Calculated properties

| Formula | Space group | Case | Method | Remark | Volume [Å³ per atom] | observed |
|---|---|---|---|---|---|---|
| AuAlS₂ | R3m, no. 160 | - | LAK | - | 19.1 | - |
| Rb₂GeBr₂I₂ | I4/mmm, no. 139 | biaxially strained by +1% in the (001) plane | HSE06 | - | 41.1 | - |
| LaCuGe | P6₃/mmc, no. 194 | - | PET-OMat-S (machine-learned potential) | - | 22.0 | - |
| K2CuAuC4 | P4/mmm | - | r2SCAN | - | 22.9 | - |
| GaSb | Cmcm | - | PET-MAD-S 1.6 (machine-learned potential) | - | 23.9 | - |
| Al₄PAsSb₂ | Cm, no. 8 | uniaxial [001] strain of -3% | HSE06 | - | 24.8 | - |
| AuH₄WNTe₄ | I-4, no. 82 | - | HSE06+D3 | - | 21.2 | - |
| CoNiSn₂ | P2₁/m, no. 11 | - | PET-OMat-S (machine-learned potential) | - | 16.7 | - |
| Rb2ZnGeSe4 | I-42m | - | PBEsol | - | 27.3 | - |
| vacancy-ordered double perovskite Rb₂SnCl₆ | Fm-3m, no. 225 | - | BLYP | - | 33.6 | volume = 28.94 Å³/atom (diffraction) |
| La3V2O7 | I4/mmm | - | CHGNet 0.3.0 (machine-learned potential) | not the ground state | 13.5 | - |
| Ag₂HgSiSe₂Te₂ | Pm, no. 6 | uniaxial [001] strain of -1.2% | r2SCAN | - | 28.4 | - |